Computed values

crystal; space group; theory; volume [Å³ per atom]; experimental value
Rb2AsSiH; P21/m, No. 11; PET-MAD-S 1.6 (machine-learned potential); 27.8; -
CaAuBi; P63/mmc; r²SCAN+D3(BJ)-ATM; 26.8; CaAuBi (F-43m): volume 26.80 Å³/atom (diffraction)
Sr2CaRhS6; P21/c, No. 14; PET-OMat-S (machine-learned potential); 22.8; -
Mo3Al2; P4/mbm; mBEEF; 15.0; -